CdAl4As4S (R3m, no. 160) by DFT-HSE06 -> calculated electronic band gap 2.2 eV
BaYCuTe3 (Cmcm, no. 63) by r2SCAN+rVV10 -> atomic volume 31 Å³/atom [lab value: volume = 30.44 Å³/atom (diffraction)]
LaGeSbO6 (P312, no. 149) by DFT-r2SCAN -> high-frequency dielectric constant 3.69, frequency of the lowest Γ-point optical mode 120 1/cm, maximum zone-center phonon frequency with LO-TO splitting 721 1/cm
zeta-dimanganese nitride (Pbcn, no. 60) by DFT-r2SCAN -> bulk modulus 111 GPa
ordered ZnSiAs1.5P0.5 (C2, no. 5) by DFT-HSE06 -> calculated smallest direct gap 1.77 eV, calculated E_g^SOC 1.72 eV
GeSb4Se7 (P-3m1, no. 164) by r2SCAN+rVV10 -> heat of formation -0.3 eV atom⁻¹
FeCu3Al4 (P4/mmm, no. 123) by DFT-r2SCAN -> calculated electronic band gap 0.0 eV
ordered Sr0.75Ca0.25O (Pm-3m, no. 221), C interstitial (C_i) by r2SCAN, against HSE06's band edges -> donor ionization energy ΔE_D from the conduction band edge 2.60 eV, acceptor ionization energy ΔE_A from the valence band edge 3.66 eV, ionization energy of the deepest defect level, measured from the nearer band edge 2.26 eV